PET-OMat-S (machine-learned potential) gives Ta3WMo2 (Amm2) (-0.75% uniaxial strain along [010]) an average volume per atom of 16.9 Å3/atom.

DFT-LDA predicts that hexagonal SrNi2Ag3 (P6/mmm) (remark: doubtful: it includes the strain energy of another functional's geometry) has a heat of formation of 0.08 eV per atom.

GGA-PBE gives trigonal BaZnO2 (P3m1) (pressure: 0.5 GPa) a C11 of -227.8 GPa, a C12 of 339.1 GPa, a C13 of 51.01 GPa, a C33 of 141.3 GPa and a C44 of -26.09 GPa.

WC predicts that rhombohedral BaPbH6 (R-3m) has a calculated band gap of 0.00 eV.

HSE06@PBE predicts that Si2CN4 (Aea2) (+2.4% biaxial strain in the (001) plane) has a calculated Eg^dir of 5.784 eV.

PW91 predicts that tetragonal NaTiO3 (P4mm) has a heat of formation of -2.27 eV per atom.

GGA-PBE predicts that tetragonal Cu2In5 (I4/mmm) (pressure: 2 GPa) has a volumetric strain of -3.766 %.

MACE-MPA-0 (machine-learned potential) predicts that Hf3ZrO8 (P-1) (P-1 order with 46% unlike pairs) has a vt (polycrystal) of 3.179 km/s and an elastic Debye temperature θD of 463.6 K.

r2SCAN meta-GGA gives tetragonal Hg5S4Se (I-4m2) a crystallographic density Dx of 7.484 g cm⁻³, an average distance from each atom to its closest neighbor of 2.585 Å, an a of 4.240 Å, a cell parameter along the c axis of 29.87 Å and a mean distance d_avg of the 4 nearest atoms from the Hg site of 2.594 Å.

Experiment gives unstrained Si (phase not stated) a smallest direct gap of 3.4 eV (4.2 K, at the Γ point). PW91 predicts that type-VIII clathrate Si (uniaxial strain ∥ [001]: +2.4%) has a calculated Eg^dir of 1.413 eV.

PET-OMAD-S (machine-learned potential) gives rock-salt SnP an isotropic shear modulus μ (Hill approximation) of 43.33 GPa, a polycrystalline Young's modulus (Hill) of 109.7 GPa, a C11 of 175.2 GPa, a C12 of 29.45 GPa, a C44 of 30.16 GPa and a Poisson's ratio from the Hill-averaged bulk and shear moduli of 0.266.

GGA-PBE predicts that CoNiAl2 (Pmm2) (+1% uniaxial strain along [001]) has an a of 2.700 Å, a cell length b of 3.625 Å, a cell parameter along the c axis of 5.097 Å, a crystallographic density Dx of 5.712 g cm⁻³, an average distance from each atom to its closest neighbor of 2.455 Å and a shortest Al–neighbor distance in the first coordination shell of 2.445 Å.

MS2 predicts that rhombohedral Ti5C2N3 (R-3m) (under biaxial strain of -1% in the (0001) plane) has an electronic DOS in a window of about ±0.2 eV centered on the Fermi energy of 0.307 states/eV per atom, a strain energy Es of 4.151 meV/atom and an average in-plane stress (tensile positive) of -6.300 GPa.

GGA-PBEsol gives tetragonal ZnP4 (P41212) (uniaxial strain ∥ [100]: +2.4%) an average volume per atom of 17.9 Å3/atom.

PET-OMat-S (machine-learned potential) gives IrCu (P-6m2) (remark: without LO-TO splitting) a highest Γ-point phonon frequency of 233 cm^-1.

In the lab, WMoS4 (alloy, P63/mmc) shows a smallest direct gap of 1.85 eV (photoluminescence). MS2 predicts that hexagonal WMoS4 (P-6m2) has a calculated Eg^dir of 1.476 eV.

GGA-PBE predicts that Fe6Co5Ni (Cmmm) (+2% biaxial strain in the (100) plane, other dimensions held) has an average distance from each atom to its closest neighbor of 2.489 Å, a shortest Ni–neighbor distance in the first coordination shell of 2.507 Å and a maximum first-shell bond length around nickel of 2.507 Å.

GGA-PBEsol gives rhombohedral Hg2PF (R3m) (pressure: 3 GPa) a crystallographic density Dx of 10.33 g cm⁻³, an average distance from each atom to its closest neighbor of 2.477 Å, a shortest P–neighbor distance in the first coordination shell of 2.456 Å, a maximum first-shell bond length around phosphorus of 2.514 Å and a volumetric strain of -21.55 %.

GGA-PBEsol gives hexagonal Zr6FeTe2 (P-62m) (uniaxial ε_[1-100] = +3%, ε⊥ = 0) an average distance from each atom to its closest neighbor of 2.797 Å, a shortest Te–neighbor distance in the first coordination shell of 2.962 Å and a maximum first-shell bond length around tellurium of 3.096 Å.

SevenNet-0 (machine-learned potential) predicts that tetragonal Zr4CrC2N3 (I4/mmm) (remark: without LO-TO splitting) has a highest Γ-point phonon frequency of 659 cm^-1.

r2SCAN meta-GGA gives rhombohedral HfTi3N4 (R-3m) (uniaxial strain ∥ [0001]: +2%) an electronic DOS in a window of about ±0.2 eV centered on the Fermi energy of 0.374 states/eV per atom, a strain energy Es of 4.978 meV/atom and a uniaxial normal stress (compression negative) of 8.219 GPa.

HSE06@PBE predicts that an atomically thin sheet of ZnGeCl6 (fixed CdGeCl6 cell) has a CBM depth below vacuum of 4.94 eV.

rev-vdW-DF2 predicts that hexagonal TePF (P-6m2) has an average volume per atom of 18.9 Å3/atom.

In the lab, MgO (Fm-3m) shows a Young's modulus of 300 GPa (298 K). In the lab, MgO (rock salt, Fm-3m) shows a shear modulus of 130.3 GPa (single crystal, 300 K, Brillouin light scattering with XRD). r2SCAN meta-GGA gives wurtzite MgO an isotropic shear modulus μ (Hill approximation) of 47.41 GPa, a polycrystalline Young's modulus (Hill) of 126.2 GPa, a C11 of 209.7 GPa, a C12 of 109.9 GPa and a C13 of 103.7 GPa.

GGA-PBE gives rhombohedral Ga4AlP2As3 (R3m) (under biaxial strain of -1.5% in the (0001) plane) a calculated band gap of 1.06 eV.

optB86b-vdW gives monoclinic MgPb3ZnTe5 (Cm) (remark: doubtful: it includes the strain energy of another functional's geometry) a heat of formation of -0.41 eV per atom.

GGA-PBEsol predicts that tetragonal Mg2MnFeO6 (P4/mmm) has a net spin moment of 0.61 μB per atom.

MACE-MPA-0 (machine-learned potential) predicts that O3-type NaCrS2 (R-3m) (under biaxial strain of -2% in the (0001) plane) (remark: without LO-TO splitting) has a highest Γ-point phonon frequency of 309 cm^-1.

GGA-PBEsol gives rhombohedral IrCo3GeSi3 (R3) (pressure: 5 GPa) a volumetric strain of -1.997 %.

rVV10 predicts that orthorhombic PtMo3Te8 (Pmm2) (under biaxial strain of +0.75% in the (010) plane) has a maximum first-shell bond length around molybdenum of 3.154 Å and a strain perpendicular to the (010) plane of -0.636 %.

In experiments on unstrained ZnSnO3 (R3c), the band gap is 3.4 eV. PBE+D3(BJ) predicts that ZnSnO3 (R3c) (+1% biaxial strain in the (0001) plane) has a calculated Eg^dir of 0.986 eV.

DFT-LDA predicts that trigonal HgZnS2 (P3m1) (pressure: 4 GPa) has an average volume per atom of 20.5 Å3/atom.